Simulation summary

According to GGA-PBEsol, Nb2CSi in R-3m has a calculated bandgap of 0.00 eV.
When Co2MnSi (full-Heusler, Fm-3m) at ambient pressure is measured, the band gap is 0 eV (metallic, no gap). According to GGA-PBEsol, Heusler Co2MnSi in Fm-3m (at a pressure of 7.5 GPa) has a calculated bandgap of 0.00 eV.
According to GGA-PBE, ScInGa2O6 in R3 (-3.6% uniaxial strain along [1-100], other dimensions held) has a calculated bandgap of 3.07 eV.
At the HSE06@PBE level, niobium(IV) chloride in C2/m (at a pressure of 1 GPa) shows a calculated bandgap of 1.84 eV.
According to GGA-PBEsol, SnHf in R-3m has a calculated bandgap of 0.00 eV.
According to AM05, Heusler InNi2Mg ((001) biaxial strain, ε = -1.5%) has a calculated bandgap of 0.00 eV.
According to HSE06@PBE, HfZr2O6 in I4/mmm (at a pressure of 4.5 GPa) has a calculated bandgap of 5.46 eV.
At the MS2 level, AlBAsSb in R3m shows a calculated bandgap of 0.00 eV.
At the DFT-LDA level, BaSrZr2O6 in P4/mmm shows a calculated bandgap of 3.24 eV.
At the HSE06@PBE level, ZnK6Te4 in P63mc ((0001) biaxial strain, ε = +1%) shows a calculated bandgap of 2.22 eV.
At the GGA-PBE level, an isolated sheet of germanium(II) selenide (at the lattice parameters of GeS) (remark: doubtful: it relaxed to a cell whose proportions differ from the given one's by over 8%) shows a calculated bandgap of 0.42 eV.
As measured, ZrS2 (P-3m1) has a band gap of 1.68 eV (C6, indirect). According to GGA-PBE, zirconium disulphide in P-3m1 has a calculated bandgap of 0.65 eV.
As measured, YN (Fm-3m) has a band gap of 1.5 eV. At the GGA-PBEsol level, yttrium(III) nitride in P63/mmc shows a calculated bandgap of 0.61 eV.
At the TASK level, Li2ClI in R-3m shows a calculated bandgap of 5.86 eV.
According to HSE, GaScGeSiO7 in P1 ((001) biaxial strain, ε = -2%) has a calculated bandgap of 5.94 eV.
According to HSE06@PBE, Sn5ZnO6 in P4mm has a calculated bandgap of 0.99 eV.
As measured, SnS0.75Se0.25 (alloy, orthorhombic, Pnma) has a smallest direct gap of 1.2 eV (film, UV-Vis transmission). At the GGA-PBE level, Sn4SeS3 in Pm-3m shows a calculated bandgap of 0.00 eV.
At the SCAN level, SnGeSi3 in R3m ((0001) biaxial strain, ε = +2%) shows a calculated bandgap of 0.00 eV.
At the rev-vdW-DF2+U level, barium iron tantalate in P4/mmm (remark: not the ground state) shows a calculated bandgap of 0.22 eV.
According to revPBE, AgCoAl in I4mm (+1.5% biaxial strain in the (001) plane) has a calculated bandgap of 0.00 eV.
At the HSE06@PBE level, SnZrS3Se in P3m1 shows a calculated bandgap of 1.30 eV.
As measured, HfTiO4 (orthorhombic, Pbcn) has an optical gap of 3.42 eV (nanostructure, nanocrystalline sputtered film, allowed indirect transition, optical transmission). According to LAK, hafnium titanate in Pnc2 ((001) biaxial strain, ε = -1.2%) has a calculated bandgap of 3.76 eV.
According to GGA-PBEsol, PdPtSi2 in Pmc21 ((001) biaxial strain, ε = +1%) has a calculated bandgap of 0.00 eV.
According to GGA-PBEsol, Cs3BrI2 in C2/m has a calculated bandgap of 3.82 eV.